formula  space group  system  measured  theory  result
chromium antimonide  Cmcm, #63  -  CrSb (hexagonal, P63/mmc): density 7.08 g/cm³  DFT-PBEsol  density 7.470 g/cm³; mean distance to the nearest neighbour 2.691 Å; lattice constant a 3.943 Å; lattice constant b 6.835 Å; lattice constant c 5.733 Å; shortest distance from Cr to another atom 2.691 Å
anatase-type tin dioxide  -  biaxial ε_∥ = +2.4%, (001) plane  unstrained SnO2 (rutile, P42/mnm): band gap 3.8 eV (powder, UV-vis-NIR diffuse reflectance)  revPBE+D3(BJ)  calculated smallest direct gap 1.822 eV
Cu₂InAlSe₄  I4̄, #82  -  -  PET-OMat-S (machine-learned potential)  volume 23.7 Å³/atom
black arsenic  -  at a pressure of 2 GPa  -  PBE+D3(BJ)  density of states within about 0.2 eV of the Fermi level 0.110 states/eV per atom